compound; space group; case; theory; remark; result; experimental value
monoclinic Al4NiSc; P21/m, No. 11; -; MACE-MPA-0 (machine-learned potential); -; lowest optical phonon at the zone centre (negative if imaginary) 120.6 cm⁻¹; -
trigonal MoTe8VW2; P3m1, No. 156; neutral vanadium-on-tungsten antisite (site 1 of 2), calculated in a cell of 36 atoms; DFT-r2SCAN; doubtful: the moment doesn't fit the electron count, so bands are partly filled on this k-mesh; "net spin moment of the cell 3.644 μB; largest spin moment on one atom 1.235 μB"; -
(110)-oriented tetragonal CrRu2Zn surface; P4/mmm, No. 123; 4.1 Å thick; DFT-r2SCAN; -; work function 4.71 eV; -
m-LaO4V; -; titanium incorporated on the lanthanum sublattice (Ti_La), site fraction 1/4; DFT-r2SCAN; -; "net spin moment of the cell 1 μB; largest spin moment on one atom 0.617 μB"; -
K3AuSe2; R-3c; neutral K vacancy, 24-atom cell; rMS-RPBEl; -; "net spin moment of the cell 1.002 μB; largest spin moment on one atom 0.083 μB"; -
BaRhO6I; P312; neutral H interstitial, 27-atom cell, from the pure elements; TM; doubtful: it includes the strain energy of another functional's geometry; formation energy 0.28 eV; -
(001)-oriented cubic GeHf surface; Fm-3m, No. 225; 21.5 Å thick; DFT-HSE06; -; density of states within about 0.2 eV of the Fermi level 0.159 states/eV per atom; -
(110)-oriented tetragonal Cr8Ru surface; I4/mmm, No. 139; 6.0 Å thick; DFT-r2SCAN; doubtful: the cells may be in different spin or electronic states, so their differences needn't come from the stated change; work function 4.77 eV; -
monoclinic CoRh4; C2/m, No. 12; -; DFT (LDA); -; "density of states within about 0.4 eV of the Fermi level 1.368 states/eV per atom; spin polarisation near the Fermi level -5.06 %; largest spin moment on one atom 1.552 μB"; -
(11-20)-oriented rhombohedral AlSc4Zn3 surface; R-3m, No. 166; 11.7 Å thick; DFT-HSE06; doubtful: it includes the strain energy of another functional's geometry; surface energy 1.47 J/m2; -
(110)-oriented tetragonal RhTaZr2 surface; P4/mmm, No. 123; 4.6 Å thick; DFT-HSE06; -; work function 3.82 eV; -
Ti3Ni2Al; P4/mmm; -; DFT-r2SCAN; -; density of states within about 0.4 eV of the Fermi level 1.009 states/eV per atom; -
NbSn2S3Se3; P3m1; Cl substituting for Se (site 1 of 3), 1 in 12; r²SCAN+D3(BJ); doubtful: the average over energy may be far from the value at the Fermi level itself, and can even change the other way; density of states within about 0.4 eV of the Fermi level 0.204 states/eV per atom; -
monoclinic InSbSe; Cm, No. 8; tellurium incorporated on the selenium sublattice (Te_Se) (site 2 of 2), site fraction 1/12; PBEsol+D3(BJ); doubtful: it includes the strain energy of another functional's geometry; substitution energy 0.54 eV; -
(010)-oriented monoclinic PSbSnSr2 surface; P21/m, No. 11; 17.6 Å thick; DFT-PBEsol; -; surface energy 0.64 J/m2; -
cubic PdRh7; Fm-3m, No. 225; silver incorporated on the palladium sublattice (Ag_Pd), site fraction 1/4; DFT-r2SCAN; -; "lattice constant a 7.647 Å; mean distance from the doped site to its 12 nearest neighbours 2.727 Å; change in volume per atom 0.449 %"; -
orthorhombic GeMgN2; -; bismuth incorporated on the magnesium sublattice (Bi_Mg), 12.5% Bi-doped; DFT-r2SCAN; -; "computed widest gap near the Fermi level 1.161 eV; computed gap between filled and empty levels 0.684 eV"; GeMgN2 (Pna21): band gap 4.28 eV (film, optical transmittance)
CaNbBi2O8; Cmmm; (010) surface, 10.7 Å film; SevenNet-0 (machine-learned potential); -; surface energy 0.40 J/m2; -
Y4Cd2MgZnAs4O4; I-42m; -; r²SCAN+D3(BJ)-ATM; -; formation energy -2.04 eV/atom; -
tetragonal Cl8F4K3Rb; I4/mmm, No. 139; -; HSE12; -; computed band gap 4.65 eV; -
cubic AlLa3O; Pm-3m, No. 221; neutral interstitial hydrogen (H_i), calculated in a cell of 40 atoms; DFT (LDA); -; density of states within about 0.4 eV of the Fermi level 0.599 states/eV per atom; -
rhombohedral Al2CaPt; R3m, No. 160; -; DFT-PBEsol; -; bulk modulus 70 GPa; -
monoclinic Cr3Mn3O8; C2/m, No. 12; neutral oxygen vacancy (V_O) (site 2 of 3), 28-atom supercell, elemental reference states; DFT-r2SCAN; not the ground state; formation energy 5.22 eV; -
trigonal In2NP; P3m1, No. 156; carbon incorporated on the phosphorus sublattice (C_P) (site 1 of 2), site fraction 1/8; DFT-PBEsol; -; computed gap between filled and empty levels 0.000 eV; -